CaCoF₅ (space group C2/m) / r2SCAN+U / bulk modulus: 46 GPa
NiGeTeO6 (space group P-31c) / r2SCAN+U / bulk modulus: 160 GPa
Ca2CuAuN (space group P4/mmm) / r²SCAN / bulk modulus: 78 GPa
CrV₂W₂ (space group C2/m) / r²SCAN / bulk modulus: 259 GPa
BaNb₂O₆ (space group P3̄1m) / r²SCAN / bulk modulus: 94 GPa
Mg₈Ni₂Rh (space group C2/m) / r²SCAN / bulk modulus: 66 GPa
As₄CdGe₂Zn (space group I4̄) / r²SCAN / bulk modulus: 65 GPa
Al₃Ba₂FO₆ (space group P1̄) / r²SCAN / bulk modulus: 82 GPa
π-BGdO₃ (space group C2/c) / r²SCAN / bulk modulus: 171 GPa [expt.: BGdO3 (monoclinic pseudo-vaterite, C2/c): bulk modulus 170 GPa (nanostructure, 300 K, synchrotron powder XRD in diamond anvil cell)]
Co₂PdPt₃ (space group P4/mmm) / r²SCAN / bulk modulus: 230 GPa
Al₃PtSc₃Sn₂ (space group P6̄2m) / r²SCAN / bulk modulus: 96 GPa
AgBaO₈W₂ (space group P1̄) / r²SCAN / bulk modulus: 64 GPa
TiW (space group Cmmm) / r²SCAN / bulk modulus: 199 GPa
Mn₃S₄ (space group P1̄) / r²SCAN / bulk modulus: 57 GPa
MgPdY₄Zn₂ (space group R3̄m) / r²SCAN / bulk modulus: 64 GPa
Ga₂Se₄Sr (space group Cccm) / r2SCAN+rVV10 / bulk modulus: 36 GPa